Simulation summary

DFT-r2SCAN gives F9GaLi2Rb3 in P-3m1 a cell volume per atom of 13.6 Å³/atom.

DFT-r2SCAN predicts that ScRuGe in Pnma has a cell volume per atom of 16.7 Å³/atom.

r2SCAN+rVV10 predicts that AgBi2In6 in P2_1/c has a cell volume per atom of 26.5 Å³/atom.

DFT-r2SCAN gives Au3In2Sn2 in C2/m a cell volume per atom of 23.9 Å³/atom.

r2SCAN+rVV10 gives PbSr2Te3 in Immm a cell volume per atom of 36.2 Å³/atom.

DFT-r2SCAN gives CuNiY2 in Amm2 a cell volume per atom of 20.8 Å³/atom.

DFT-r2SCAN gives PbAc3Ga5O14 in P321 a cell volume per atom of 14.2 Å³/atom.

DFT-r2SCAN predicts that GeIr2Mg2 in C2/c has a cell volume per atom of 17.6 Å³/atom.

DFT-r2SCAN predicts that Zn2(SeO4)(TeO3) in P21 has a cell volume per atom of 13.6 Å³/atom.

r2SCAN+rVV10 predicts that C10H20N2O6 in P2_1/c has a cell volume per atom of 8.4 Å³/atom.

DFT-r2SCAN gives Cu4Ge3La2Zn in P-4m2 a cell volume per atom of 18.0 Å³/atom.

r2SCAN+U gives GdMn3O12Ra4 in R-3m a cell volume per atom of 14.6 Å³/atom.

DFT-r2SCAN predicts that GaOSc2Y in P4/mmm has a cell volume per atom of 17.8 Å³/atom.

DFT-r2SCAN gives NiPtTa2 in P4mm a cell volume per atom of 15.5 Å³/atom.

r2SCAN+U predicts that manganese(III) metaphosphate (MnP3O9) in Pccn has a cell volume per atom of 12.8 Å³/atom. Measurements on MnP3O9 (Pccn) find a volume of 12.66 Å³/atom (diffraction).

r2SCAN+rVV10 gives Bi2In6Ir in Amm2 a cell volume per atom of 25.4 Å³/atom.